Calculations on M-Nb2O5 with DFT (r2SCAN) yield a formation energy of -2.87 eV per atom. When Nb2O5 (phase not stated) is measured, the formation enthalpy is -463.2 kcal/mol (298 K).
With hybrid DFT (HSE06), we obtain for Ru on Nb's site in ferroelectric LiNbO3 (space group R3c) (remark: further charges may be stable) a transition level above valence band (0/-1) of 2.89 eV, a transition level below conduction band (0/-1) of 2.23 eV, a transition level above valence band (-1/-2) of 3.39 eV, a transition level below conduction band (-1/-2) of 1.73 eV, a transition level above valence band (-2/-3) of 4.04 eV and a transition level below conduction band (-2/-3) of 1.08 eV.
Calculations on an orthorhombic BaCu3InS4(100) slab (space group Ama2, no. 40) (outermost layer half a layer of Ba, subsurface S, from the bulk band edges) with hybrid DFT (HSE06) yield an ionization potential of 3.88 eV.
With r²SCAN with HSE06 band edges, we obtain for substitutional O on the P site in hexagonal CaCuP (space group P63/mmc, no. 194) (optimal growth conditions for forming the defect) a formation energy with Fermi level in mid gap of 3.70 eV.
With r²SCAN with HSE06 band edges, we obtain for a Zn vacancy defect in orthorhombic Ga2O4Zn (space group Imma, no. 74) (remark: further charges may be stable) an emission width at 300 K (electron capture at charge -1) of 0.60 eV.
Calculations on a monoclinic CuLa2S4(11-1) slab (space group P21/c, no. 14) (outermost layer S, subsurface Cu (out of CuS), S (out of CuS), S, La, S, La and S) with DFT (r2SCAN) yield an outer atoms move out from slab middle (S) of -0.76 Å.
With DFT (r2SCAN), we obtain for a neutral Si vacancy in Ti2GeSi (space group P21/m) (Si-rich) a unrelaxed formation energy of 3.07 eV and a change of net moment of 0.0 μB.
With hybrid DFT (HSE06), we obtain for an orthorhombic GaIrS(011) slab (space group Pmn21, no. 31) (outermost layer Ga, subsurface S, from the bulk band edges) an ionization potential of 5.80 eV.
Calculations on a dilute solid solution of germanium in hP12-B2W (space group P63/mmc, no. 194) with DFT (r2SCAN) (remark: it replaces B) yield a heat of solution at saturation of 2.83 eV and a change of volume of 9.3 Å³ per solute atom.
Calculations on a B antisite on the N site complexed with substitutional Be on the B site in hexagonal BN with hybrid DFT (HSE06) yield a binding energy (positive if they attract) (Fermi level at mid-gap) of 0.13 eV, a binding energy (positive if they attract) (Fermi level at the conduction band's bottom) of -1.93 eV and a binding energy (positive if they attract) (between neutral defects) of 2.22 eV.
With r²SCAN+rVV10, we obtain for a monoclinic CuSeTe2Y4(10-1) slab (space group P2/m, no. 10) (outermost layer Y, subsurface TeSe and, on the other side, outermost layer Y2CuTe, subsurface Y) a mean surface energy of 0.81 J/m² and a mean tensile surface stress averaged over directions of 1.2 N/m.
With r²SCAN+rVV10, we obtain for the (100) surface of LaSeCl (space group Pnma) (ending in Se over Cl) a filled surface states above valence top of 0.31 eV and a tensile surface stress averaged over directions of 1.5 N/m.
With r²SCAN with HSE06 band edges, we obtain for substitutional Ni on the Ti site in tetragonal BaO3Ti (space group P4mm, no. 99) (optimal growth conditions for forming the defect) (remark: further charges may be stable; By its imaginary polar vibration the perfect crystal would distort at 0 K, and these numbers are for the undistorted form) a formation energy with Fermi level at valence band top (charge 0) of 1.46 eV, a formation energy with Fermi level at valence band top (charge -1) of 2.45 eV and a formation energy with Fermi level at valence band top (charge -2) of 3.40 eV.
With r²SCAN+rVV10, we obtain for an orthorhombic CsCuSe3U(001) slab (space group Cmcm, no. 63) (outermost layer half a layer of CsCuSe, subsurface Se) a surface energy of 0.60 J/m².
With r²SCAN+U, we obtain for orthorhombic GdO3V a formation energy of -3.23 eV per atom.
Calculations on substitutional Sc on the Zr site in m-O2Zr with hybrid DFT (HSE06) yield a transition level above valence band (+2/+1) of 0.56 eV, a transition level below conduction band (+2/+1) of 4.64 eV, a transition level above valence band (+1/-1) of 0.81 eV and a transition level below conduction band (+1/-1) of 4.39 eV.
Calculations on a cubic Ba6S8Zr(100) slab (space group Fm-3m, no. 225) (outermost layer S, subsurface Ba4S2, from the bulk band edges) with hybrid DFT (HSE06) yield an electron affinity of 1.70 eV.
With r²SCAN+U+rVV10, we obtain for a triclinic CrF8In2Ti(-111) slab (space group P-1, no. 2) (outermost layer F, subsurface F and F) a filled surface states above valence top of 0.30 eV, an empty surface states below conduction bottom of 0.67 eV and a tensile surface stress averaged over directions of 0.2 N/m.
Calculations on rock-salt CaTe (space group Fm-3m) with r²SCAN+rVV10 yield a volume of 32.0 Å³ per atom. When it is measured, the volume is 31.93 Å³/atom (diffraction).
With r²SCAN+rVV10, we obtain for monoclinic Br4CaMg (space group C2/m, no. 12) a layer strain when freed of 0.0 %, a layer spacing in the crystal of 6.27 Å and a shortest contact between layers of 3.86 Å.
Calculations on a Se vacancy defect in monoclinic MgSe2Zn (space group Cm, no. 8) (site at 0.93 0 0.32, multiplicity 2, Wyckoff letter a) with r²SCAN+rVV10 with HSE06 band edges yield a zero phonon line (electron capture at charge +1) of 1.72 eV, a relaxation energy (electron capture at charge +1) of 1.32 eV, a mean phonon energy (electron capture at charge +1) of 11 meV, a lower bound on the Huang Rhys factor (electron capture at charge +1) of 115.1 and a classical barrier to nonradiative capture (electron capture at charge +1) of 0.03 eV.
Calculations on a tetragonal SiTe2(001) slab (space group I-42d, no. 122) (outermost layer Si, subsurface 2 Te, from the bulk band edges) with hybrid DFT (HSE06) yield an ionization potential of 5.89 eV.
With DFT (r2SCAN), we obtain for a neutral Ga vacancy defect in orthorhombic AlGaO4Zn (space group Imma, no. 74) (Ga-rich regime) a formation energy of 9.67 eV.
With r²SCAN+rVV10 with HSE06 band edges, we obtain for substitutional W on the Sb site in rhombohedral CuS3Sb (space group R-3, no. 148) a unpaired electrons (charge +1) of 0.00 and a unpaired electrons (charge 0) of 1.